Simulation summary

Cd2KMg2P3 [R-3m] by r2SCAN+rVV10 → volume per atom 23 A^3/atom
Ge2PtTm [Immm] by r2SCAN meta-GGA (remark: 4f moments left out) → net magnetic moment μ 0.0 Bohr magnetons per atom
As2Se2Te [Cm] by r2SCAN meta-GGA → calculated lowest direct bandgap 1.50 eV
I3La [Cmcm] by r2SCAN meta-GGA → net magnetic moment μ 0.0 Bohr magnetons per atom
Co2Fe2Ni [R-3m] by r2SCAN meta-GGA → maximum local moment m_max 3.01 μB, magnetic polarization J 2.15 T, abs(P(EF)) 67 %, energy of the lowest non-ferromagnetic order relative to the ferromagnetic state 134 meV per magnetic atom
LuS2Tl [R-3m] by r2SCAN meta-GGA → crystal density 7.35 g cm⁻³, energy above the convex hull of competing phases -36 meV per atom, E_coh per atom 4.76 eV atom⁻¹
V2O3(OH)2 [C2/m] by r2SCAN+rVV10 → volume per atom 9 A^3/atom
NaNi2O4 [R-3m] by r2SCAN meta-GGA → calculated lowest direct bandgap 0.10 eV
chalcopyrite AgAlSe2 [I-42d] by r2SCAN meta-GGA → crystal density 4.94 g cm⁻³, energy above the convex hull of competing phases -49 meV per atom, E_coh per atom 3.62 eV atom⁻¹; vs experiment: density = 5.07 g/cm³ (chalcopyrite, X-ray)
HfMo2Ti3 [Imm2] by GGA-PBE → crystal density 8.04 g cm⁻³, E_coh per atom 5.82 eV atom⁻¹, DOS at EF 1.59 per eV per atom
Ag2NiO2 [C2/m] by r2SCAN+rVV10 (remark: the magnetic order is undecided) → net magnetic moment μ 0.0 Bohr magnetons per atom
O4VYb2 [Pbca] by r2SCAN+U → maximum local moment m_max 1.57 μB, magnetic polarization J 0.13 T, abs(P(EF)) 100 %
Cl4RbTl [I41/a], start: HSE06 by derived from G0W0@HSE06 → ΔEg (G₀W₀ − HSE06) 1.81 eV
F15Ni2Pd3Rb5 [P4/mmm] by r2SCAN+U → maximum local moment m_max 1.73 μB, magnetic polarization J 0.00 T
LuY(BO3)2 [R-3] by GGA-PBE → crystal density 5.35 g cm⁻³, energy above the convex hull of competing phases 12 meV per atom, E_coh per atom 7.03 eV atom⁻¹
BaGeLi2 [Pmmn] by GGA-PBE → net magnetic moment μ 0.0 Bohr magnetons per atom
BeI6In2 [P1] by GGA-PBEsol → volume per atom 40 A^3/atom
In2GeTe4 [R-3m] by r2SCAN+rVV10 → ΔEf -0.3 eV atom⁻¹
Cl5ScSr [C2/c] by r2SCAN meta-GGA → net magnetic moment μ 0.0 Bohr magnetons per atom
BLiO2 [I-42d] by HSE06 hybrid DFT → calculated VBM–CBM gap 9.2 eV; vs experiment: BLiO2 (P21/c): optical gap = 7.56 eV (vacuum-UV transmission cutoff)
FeMn2Si [F-43m], NSP calculation by r2SCAN meta-GGA → shear modulus μ 127 GPa, tensile modulus 332 GPa
Cl2·H2O [P21] by PBE+D3 → ΔEf -0.7 eV atom⁻¹
Rb3Ni2MnCl9 [P4/mmm] by r2SCAN+U+rVV10 → maximum local moment m_max 4.39 μB, magnetic polarization J 0.00 T, energy of the lowest non-ferromagnetic order relative to the ferromagnetic state -106 meV per magnetic atom
PbZn4HfO8 [C2/m] by r2SCAN meta-GGA → shear modulus μ 58 GPa, tensile modulus 154 GPa